DFT results

With DFT (PBE), we obtain for Ru2Ge3 (space group I4/mmm) an orientationally averaged ρλ figure of merit of 12.01 10⁻¹⁶ Ω m², a product of resistivity and electron mean free path in the ab plane of 10.37 10⁻¹⁶ Ω m² and a product of resistivity and electron mean free path along the c direction of 17.56 10⁻¹⁶ Ω m².

Calculations on ordered PbZr₀.₅Ti₀.₅O₃ (space group Pmm2, orthorhombic) ((010)-plane biaxial strain: +1.5%) with DFT (PBEsol) yield a longest Pb bond length in the first coordination shell of 2.914 Å and a lattice strain perpendicular to the (010) planes of -1.020 %.

With DFT (PBE), we obtain for ordered Zr₀.₃₇₅Hf₀.₆₂₅Si (space group Pmm2, orthorhombic) (at p = 2 GPa) an average volume per atom of 18 Å³ per atom.

Calculations on a sheet of Bi3GaSe3Te3 (on the lattice of Bi3SbSe3Te3) with HSE06 hybrid DFT yield an electron affinity of 4.8 eV.

Calculations on fluorite ZrO₂ (at p = 6 GPa) with DFT (PBE) yield a m_h* (harmonic average over directions) of 0.706 mₑ.

With DFT (PBEsol), we obtain for the vanadium molybdenum silicide VMo₄Si₁₀ (space group I4/mmm, tetragonal) (at p = 7.5 GPa) a relative volume variation of -3.250 %.

With DFT (PBEsol), we obtain for Ag₂CuIn intermetallic (space group P3m1, trigonal) ((0001)-plane biaxial strain: +1.5%) (remark: doubtful: the k-mesh, or the interpolation on it, may be too coarse) an average DOS within approximately ±0.2 eV of the Fermi level of 0.310 states/eV per atom.

With DFT (PBEsol), we obtain for ordered SnS₁.₅Se₀.₅ (space group Ima2, orthorhombic) ((001)-plane biaxial strain: +2%) (remark: doubtful) a m_h* (harmonic average over directions) of 0.748 mₑ.

With HSE06@PBE, we obtain for a 2D sheet of molybdenum selenide MoSe₂ (in-plane uniaxial ε = +2.4%, ⊥ shortest lattice translation, other dimensions kept constant) an E_vac − E_VBM of 5.5 eV.

Calculations on TiFeLaPbO₆ (space group F-43m, cubic) with DFT (PBEsol) (remark: doubtful) yield an E_f of -2.4 eV atom⁻¹.

With DFT (PBEsol), we obtain for ordered Sc₀.₅Al₀.₅N (space group P3m1, trigonal) (fixed GaAlN₂ cell) a calculated E_g^dir of 2.766 eV.

Calculations on the sodium telluride Na₂Te₃ (space group Cmce, orthorhombic) with DFT (PBEsol) (remark: without LO-TO splitting) yield a top zone-centre optical mode of 157 1/cm.

With DFT (PBE), we obtain for GaP (space group F-43m) (on the lattice of GaAs) a K_0 of 39 GPa. As measured, unstrained GaP (zinc blende, F-43m) has a bulk modulus of 87.5 GPa (single crystal, single-crystal XRD in diamond anvil cell).

Calculations on ordered Y₃Ga₀.₅Al₀.₅N₄ (space group P3m1, trigonal) with MACE-MPA-0 (machine-learned potential) yield a lowest q = 0 optical phonon frequency ν_opt (minus sign if imaginary) of 39.74 1/cm.

Calculations on rhombohedral KNbO3 (space group R3m) (+1% biaxial strain in the (0001) plane) with DFT (PBEsol) yield an average volume per atom of 13 Å³ per atom. As measured, unstrained KNbO3 (P4mm) has a volume of 12.98 Å³/atom (diffraction).

With DFT (PBEsol), we obtain for RhCuAl₄ intermetallic (space group I422, tetragonal) (+2% uniaxial deformation along [001]) a lattice parameter a of 5.966 Å, a c-axis lattice parameter of 5.090 Å, a mass density of 5.029 g/cm³, a mean nearest-neighbour (NN) spacing of 2.558 Å, a shortest bond length from Al to its first coordination sphere of 2.564 Å and a longest Al bond length in the first coordination shell of 3.224 Å.

Calculations on ordered Zr₀.₂₅Hf₀.₇₅Si (space group Pm, monoclinic) with DFT (PBEsol) yield an average volume per atom of 17 Å³ per atom.

Calculations on the lithium bismuth niobium oxide Li₂BiNbO₆ (space group R3, rhombohedral) (+0.5% uniaxial deformation along [0001]) with HSE06@PBE yield a calculated E_g^dir of 3.242 eV.

Calculations on a 2D sheet of InBiSe₂Te with DFT (PBE) (remark: doubtful) yield an electron affinity of 5.0 eV.

Calculations on the lead calcium zirconium oxide PbCaZr₂O₆ (space group P4/mmm, tetragonal) with SevenNet-l3i5 (machine-learned potential) yield an E_f of -2.7 eV atom⁻¹.

Calculations on the gallium aluminum arsenide Ga₂AlAs₃ (space group Imm2, orthorhombic) (+1.6% uniaxial deformation along [010]) with DFT (PBEsol) yield a lowest q = 0 optical phonon frequency ν_opt (minus sign if imaginary) of 75.10 1/cm.

Calculations on a 2D sheet of copper molybdenum sulfide Cu₂MoS₄ with DFT (PBE) yield a calculated E_g^dir of 1.609 eV.

Calculations on GaB₃N₂As₂ (space group Pmm2, orthorhombic) (fixed GaB₃N₂P₂ cell) with r2SCAN meta-GGA yield a calculated E_gap of 0.4 eV.

With DFT (PBE), we obtain for ordered Hg₀.₅Zn₀.₅S₀.₅Se₀.₅ (space group R3m, rhombohedral) ((0001)-plane biaxial strain: +3%) a lattice strain perpendicular to the (0001) planes of -2.079 %.